Q: What does PBEsol give for chalcopyrite ZnSiAs2 (-2.4% biaxial strain in the (110) plane)?
A: The calculated band gap Eg is 0.70 eV.
Experiment gives unstrained ZnSiAs2 (I-42d) a band gap of 1.74 eV (experimental pseudodirect gap quoted from Landolt-Börnstein).

Q: What does HSE06 give for CdBe4S2Se3 (space group I-4m2, No. 119)?
A: The ΔEf is -0.91 eV atom⁻¹.

Task: estimate the r2SCAN result for BaNa2GeSSe3 (space group Cmc21, No. 36).
Answer: ΔEf -1.33 eV atom⁻¹

Task: estimate the PET-OMAD-S+D3(BJ) (machine-learned potential) result for TiZr2S5Se (space group Cm, No. 8) (-2.25% biaxial strain in the (001) plane).
Answer: mean atomic volume 19.1 Å³/atom